Crystal	Space group	Case	Theory	Remark	Result	measured
GeTiO4	Cmmm	(100) surface, 16.2 Å film	rigid-ion Morse (force field)	-	surface formation energy 1.86 J/m²	-
Si$_{6}$C$_{5}$Ge	P1, #1	neutral Si vacancy (VSi) (site 4 of 6), 24-atom host supercell	DFT-PBE	-	electronic density of states near the Fermi level (within about 0.4 eV) 0.153 states/eV per atom	-
matlockite PbFCl(100) slab	-	10.2 Å thick film	hybrid DFT (HSE06)	-	calculated direct band gap 4.704 eV	bulk PbFCl (P4/nmm): band gap 5.2 eV (single crystal, reflection spectroscopy)
Al$_{9}$Nb$_{2}$Ta	Immm, #71	-	DFT (r2SCAN)	-	a-axis lattice constant 3.832 Å; lattice constant b 8.545 Å; unit-cell edge length c 11.49 Å; ρ 5.380 g cm⁻³; average nearest-neighbour interatomic distance 2.708 Å; shortest nearest-neighbor distance 2.707 Å	-
TiOBr	Pmmn, #59	sheet, 2 monolayers	rev-vdW-DF2	-	average nearest-neighbour interatomic distance 2.215 Å; thickness between the outermost atoms 13.12 Å; average interlayer spacing 7.965 Å	-
ordered In$_{0.5}$Ga$_{0.5}$P	R3m, #160	substitutional Ge impurity at the P site (GeP) (next to 1 Ga and 3 In), Ge doping level: 25%	r2SCAN+D3(BJ)	doubtful	cell spin magnetic moment 0.306 Bohr magnetons; largest atomic spin magnetic moment 0.124 Bohr magnetons	-
t-ZrO$_{2}$(100) slab	-	9.0 Å thick film	HSE06@PBE	-	ionization energy 6.25 eV	-
Pt$_{3}$Pd(111) slab	Pm-3m, #221	9.1 Å thick film	DFT (LDA)	-	calculated band gap 0.00 eV	-
Lu$_{2}$Si$_{4}$TaNbO$_{16}$	P-4m2, #115	-	DFT (r2SCAN)	doubtful: it includes the strain energy of another functional's geometry	heat of formation -3.25 eV atom⁻¹	-
NbN	-	(10-10) film, thickness of about 8 Å, with substitution of the outermost Nb by Hf	DFT-PBE	-	vacuum work function 3.85 eV	-
Mn2SbPSe6	R3	sheet, 2 layers	rVV10	-	average nearest-neighbour interatomic distance 2.462 Å; thickness between the outermost atoms 10.23 Å; average interlayer spacing 6.569 Å	-
HfLi$_{3}$Na$_{5}$O$_{6}$	R3, #146	-	SevenNet-0 (machine-learned potential)	-	B$_{0}$ 64 GPa	-
LaSi2TaO8	I-4m2	(100) surface, 3.4 Å film	SevenNet-0 (machine-learned potential)	-	surface formation energy 0.66 J/m²	-
Sc4S3Se3	-	sheet	DFT (r2SCAN)	-	EA 5.02 eV	-
SnSi$_{2}$O$_{6}$	C2, #5	-	DFT-PBE	-	mean atomic volume 14.9 Å³/atom	-
Al$_{2}$W$_{3}$Ti$_{3}$C$_{4}$	P-3m1, #164	neutral Ti vacancy (VTi) (6-fold site), 48-atom host supercell, chemical potentials taken from the elemental phases	DFT (r2SCAN)	-	formation enthalpy 5.85 eV	-
ordered W$_{0.5}$Mo$_{0.5}$N(11-20) slab	P3m1, #156	8.7 Å thick film	DFT-PBE	doubtful: it includes the strain energy of another functional's geometry	surface formation energy 1.27 J/m²	-
ordered Sc$_{0.6}$In$_{0.4}$N(010) slab	Immm, #71	9.2 Å thick film	PET-OMAD-S (machine-learned potential)	-	surface formation energy 1.05 J/m²	-
ordered W$_{0.5}$Mo$_{0.5}$Si$_{2}$	Cmmm, #65	neutral Mo vacancy (VMo), 36-atom host supercell, chemical potentials taken from the elemental phases	SevenNet-l3i5 (machine-learned potential)	-	formation enthalpy 3.12 eV	-
K$_{2}$As$_{2}$SnS$_{6}$	P-3, #147	-	RPBE	-	orientationally averaged effective hole mass (harmonic average) 1.163 m_0	-
ordered Sn$_{0.5}$Ge$_{0.5}$Sb(11-20) slab	R3m, #160	7.3 Å thick film	DFT-PBEsol	-	surface formation energy 0.34 J/m²	-
PbCdNa$_{2}$	F-43m, #216	-	DFT-PBEsol	-	electronic density of states near the Fermi level (within about 0.2 eV) 0.215 states/eV per atom; average electron speed at the Fermi level 6.904 10⁵ m/s	-
NbSiC$_{2}$	P3m1, #156	substitutional N impurity at the C site (NC) (next to 3 Nb and 1 Si), N doping level: 25%	DFT (r2SCAN)	-	electronic density of states near the Fermi level (within about 0.4 eV) 0.348 states/eV per atom	-
Sb2STe2	R3m	sheet, 3 layers	r2SCAN+rVV10	doubtful	EA 3.88 eV	-